{"formula": "NiP4Si3", "sg": "Fmm2, No. 42", "case": "neutral interstitial Li, 32-atom simulation cell, +0.75% equibiaxial strain parallel to (110)", "xc": "WC", "calculated widest gap in the density of states around E_F [eV]": 0.244, "calculated highest occupied to lowest unoccupied eigenvalue gap [eV]": 0.000}
{"formula": "moncheite (platinum ditelluride)", "xc": "r2SCAN+D3(BJ)", "unit cell dimension a [Å]": 4.038, "unit-cell parameter c [Å]": 5.289, "measured": "a = 4.02 Å (CdI2 type)"}
{"formula": "rutile ruthenia", "case": "substitutional P impurity at the O site, substitution level 1/16", "xc": "r2SCAN meta-GGA", "substitutional energy [eV]": 3.65}
{"formula": "ScInN2", "sg": "P4/mmm", "case": "(110) surface, 4.6 Å film", "xc": "DFT (PBEsol)", "surface energy per unit area [J/m^2]": 1.04}
{"formula": "C6Si5Sn", "sg": "R3, No. 146", "case": "substitutional Sb impurity at the Sn site, substitution level 1/4", "xc": "GFN1-xTB (tight binding)", "calculated widest gap in the density of states around E_F [eV]": 2.049, "calculated highest occupied to lowest unoccupied eigenvalue gap [eV]": 0.000}
{"formula": "Co4NbTi", "sg": "F-43m, No. 216", "case": "neutral Co vacancy, 24 atoms/cell", "xc": "r2SCAN meta-GGA", "density of states within about 0.4 eV of the Fermi energy [states/eV per atom]": 1.360}
{"formula": "AlGaIn2O6", "sg": "P-6m2, No. 187", "case": "neutral In vacancy, 30-atom host supercell, chemical potentials taken from the elemental phases", "xc": "optB88-vdW", "remark": "doubtful: it includes the strain energy of another functional's geometry", "formation enthalpy [eV]": 8.84}
{"formula": "GeSb2SeTe3", "sg": "R3m, No. 160", "xc": "HSE03", "calculated band-gap energy [eV]": 0.47}
{"formula": "AgCl5Na4 (100) surface", "sg": "Immm, No. 71", "case": "8.0 Å slab", "xc": "DFT (PBE)", "surface energy per unit area [J/m^2]": 0.29}
{"formula": "S2SeZn3", "sg": "P3m1, No. 156", "case": "neutral S vacancy (site 1 of 4), 36 atoms/cell", "xc": "RPBE", "calculated widest gap in the density of states around E_F [eV]": 1.613, "calculated highest occupied to lowest unoccupied eigenvalue gap [eV]": 1.613}
{"formula": "LaO6RuSc2", "sg": "R3, No. 146", "case": "substitutional P impurity at the O site (3-fold site), substitution level 1/24", "xc": "PBE0+D3(BJ)-ATM", "remark": "doubtful", "calculated widest gap in the density of states around E_F [eV]": 2.270}
{"formula": "BiIr2NbS8", "sg": "Pmn21", "case": "sheet, 1 layer", "xc": "r2SCAN+D3(BJ)", "remark": "doubtful", "electron affinity (EA) [eV]": 5.67}
{"formula": "Hf3Se8V", "sg": "C2/m, No. 12", "xc": "r2SCAN+rVV10", "remark": "doubtful", "density of states within about 0.4 eV of the Fermi energy [states/eV per atom]": 0.420}
{"formula": "CoFe (110) surface", "sg": "Pm-3m, No. 221", "case": "3.9 Å slab", "xc": "revPBE", "remark": "doubtful: it includes the strain energy of another functional's geometry", "surface energy per unit area [J/m^2]": 2.72}
{"formula": "gallium monophosphide", "xc": "PET-MAD-S 1.6 (machine-learned potential)", "bulk modulus B [GPa]": 78, "measured": "bulk modulus 87.4 GPa (zincblende, EXAFS)"}
{"formula": "rock-salt lutetium monosulfide (001) surface", "sg": "Fm-3m, No. 225", "case": "21.2 Å slab", "xc": "DFT (PBEsol)", "surface energy per unit area [J/m^2]": 0.70}
{"formula": "ordered Ga0.75Al0.25Sb", "sg": "Cm, No. 8", "case": "neutral Al-on-Ga antisite defect (site 4 of 4), 32 atoms/cell", "xc": "DFT (PBEsol)", "mean outward displacement of first-shell atoms from the defect site [Å]": 0.013, "greatest distance moved by any host atom [Å]": 0.015}
{"formula": "orthorhombic barium dibromide", "sg": "Pnma, No. 62", "xc": "r2SCAN meta-GGA", "unit cell dimension a [Å]": 8.316, "b [Å]": 4.986, "unit-cell parameter c [Å]": 9.980, "measured": "a = 8.276, b = 4.956, c = 9.919 Å (diffraction, on the paper's own axes)"}
{"formula": "BaCaGa4P4", "sg": "P-3m1, No. 164", "xc": "revPBE", "remark": "doubtful: it includes the strain energy of another functional's geometry", "ΔE_f [eV/atom]": -0.67}
{"formula": "CGe2Si2", "sg": "R3m, No. 160", "xc": "GFN1-xTB (tight binding)", "elastic stiffness coefficient c33 [GPa]": 186.3, "elastic stiffness coefficient c44 [GPa]": 34.25}
{"formula": "Mg2O6SiTi", "sg": "Cm, No. 8", "case": "neutral Mg vacancy (6-fold site), 30-atom host supercell, chemical potentials taken from the elemental phases", "xc": "DFT (PBE)", "formation enthalpy [eV]": 7.64}
{"formula": "Cr2K3NaO8", "sg": "P-3m1, No. 164", "case": "neutral O vacancy (site 2 of 2), 28 atoms/cell", "xc": "DFT (PBE)", "M_tot per cell [Bohr magnetons]": 2}
{"formula": "Bi3TeSe2", "sg": "P-3m1", "xc": "PBE+D3(BJ)", "calculated highest occupied to lowest unoccupied eigenvalue gap [eV]": 0.000}
{"formula": "AlN3Sc2", "sg": "Cmc2_1, No. 36", "xc": "DFT (PBE)", "m_e* [mₑ]": 0.50}
{"formula": "HfTaZr2Fe8", "sg": "P3m1", "xc": "r2SCAN meta-GGA", "net spin moment [μB/atom]": 1.18}
{"formula": "brucite-type CoH2O2", "xc": "r2SCAN+rVV10", "remark": "doubtful: the average over energy may be far from the value at the Fermi level itself, and can even change the other way", "density of states within about 0.2 eV of the Fermi energy [states/eV per atom]": 1.011}
{"formula": "C40 niobium disilicide (0001) surface", "sg": "P6_422, No. 181", "case": "8.8 Å slab", "xc": "vdW-DF-C09", "electron work function [eV]": 3.95, "measured": "NbSi2 (P6222): work function 4.34 eV"}
{"formula": "B8CrFe", "sg": "P2/m, No. 10", "xc": "r2SCAN meta-GGA", "remark": "doubtful: it includes the strain energy of another functional's geometry", "mixing enthalpy with respect to Pnnm FeB4 and Pnnm CrB4 [meV per atom]": -7.075}
{"formula": "Ca3Ag3As2P", "sg": "P-62m", "xc": "r2SCAN meta-GGA", "remark": "doubtful: it includes the strain energy of another functional's geometry", "mixing enthalpy with respect to P-62m CaAgAs and P-62m CaAgP [meV per atom]": 4.419}
{"formula": "tantalum disilicide (100) surface", "sg": "I4/mmm, No. 139", "case": "9.8 Å slab", "xc": "DFT (PBE)", "mean nearest-neighbour distance [Å]": 2.613, "distance between the top and bottom atomic planes of the slab [Å]": 7.995, "minimum atomic pair distance r_min [Å]": 2.536}
{"formula": "titanium(IV) oxide", "case": "(001)-oriented film, thickness of about 9 Å, with substitution of the outermost O by Se", "xc": "DFT (PBE)", "electron work function [eV]": 5.25}
{"formula": "elemental selenium", "sg": "P3_121, No. 152", "case": "substitutional S, substitution level 1/27", "xc": "MACE-MPA-0+D3(BJ) (machine-learned potential)", "remark": "doubtful: it relaxed to a cell whose proportions differ from the given one's by over 8%", "substitutional energy [eV]": 0.02}